Calculated properties

Experimentally, Si2ON2 (Cmc21) has a shear modulus of 100 GPa (ceramic, 99.6% dense) and a Young's modulus of 216.5 GPa (polycrystal, 100% dense, ultrasonic pulse-echo overlap and resonance). We ran r²SCAN on disilicon dinitride oxide [No. 36] and found that its shear modulus is 102 GPa and its Young's modulus is 244 GPa.
In experiments on AlB2 (P6/mmm), the Young's modulus is 500 GPa (platelet). When aluminum diboride [No. 191] is calculated with GGA-PBEsol, the shear modulus is 124 GPa and the Young's modulus is 305 GPa.
We ran r²SCAN on BaLa2TiO6 [No. 7] and found that its shear modulus is 50 GPa and its Young's modulus is 133 GPa.
We ran GGA-PBEsol on Th4C3As [No. 166] and found that its shear modulus is 65 GPa and its Young's modulus is 167 GPa.
When Ti8N7 [No. 69] is calculated with r²SCAN, the shear modulus is 172 GPa and the Young's modulus is 424 GPa.
When xenotime YPO4 [I41/amd] is calculated with r2SCAN+rVV10, the shear modulus is 66 GPa and the Young's modulus is 174 GPa.
When Li2Zr2Rh2TlBi [No. 122] is calculated with r²SCAN, the shear modulus is 55 GPa and the Young's modulus is 144 GPa.
When ordered GeSe0.75S0.25 [No. 2] is calculated with r2SCAN+rVV10, the shear modulus is 21 GPa and the Young's modulus is 51 GPa.
Measurements on Mg3Sb2 (P-3m1) find a shear modulus of 15.7 GPa (resonant ultrasound spectroscopy) and a Young's modulus of 41 GPa (approximate value). We ran r²SCAN on magnesium antimonide [No. 122] and found that its shear modulus is 23 GPa and its Young's modulus is 57 GPa.
When Ti3N [No. 167] is calculated with r²SCAN, the shear modulus is 88 GPa and the Young's modulus is 224 GPa.
We ran r²SCAN on TlZn2AuTe4 [No. 121] and found that its shear modulus is 18 GPa and its Young's modulus is 48 GPa.
We ran r²SCAN on ordered Ba0.5Sr1.5ScTaO6 [No. 201] and found that its shear modulus is 96 GPa and its Young's modulus is 241 GPa.
When K2Na2ScIn3O8 [No. 166] is calculated with r²SCAN, the shear modulus is 61 GPa and the Young's modulus is 153 GPa.
We ran r²SCAN on Sr2ZnSbO6 [Fm-3m] and found that its shear modulus is 59 GPa and its Young's modulus is 153 GPa.
We ran r²SCAN on Sr2Pb [No. 194] and found that its shear modulus is 18 GPa and its Young's modulus is 44 GPa.
When ordered MgSiAs1.5P0.5 [No. 5] is calculated with r²SCAN, the shear modulus is 34 GPa and the Young's modulus is 87 GPa.
We ran r²SCAN on DyMgNi4 [No. 216] and found that its shear modulus is 64 GPa and its Young's modulus is 166 GPa.
When Ru7B3 [No. 186] is calculated with r²SCAN, the shear modulus is 116 GPa and the Young's modulus is 310 GPa.
We ran r²SCAN on Li2BeBCN [No. 187] and found that its shear modulus is 119 GPa and its Young's modulus is 278 GPa.
As measured, Mo2BC (Cmcm) has a Young's modulus of 460 GPa (orthorhombic). We ran GGA-PBEsol on molybdenum borocarbide [No. 63] and found that its shear modulus is 201 GPa and its Young's modulus is 504 GPa.
When calcite-type gallium borate is calculated with r²SCAN, the shear modulus is 117 GPa and the Young's modulus is 297 GPa.
We ran r²SCAN on Sr4Ag2HgCd3V6O24 [P1] and found that its shear modulus is 24 GPa and its Young's modulus is 64 GPa.
We ran r²SCAN on Li3La2BiTe2O12 [I4122] and found that its shear modulus is 56 GPa and its Young's modulus is 144 GPa.
When OsIrAl2 [Fm-3m] is calculated with r²SCAN, the shear modulus is 145 GPa and the Young's modulus is 365 GPa.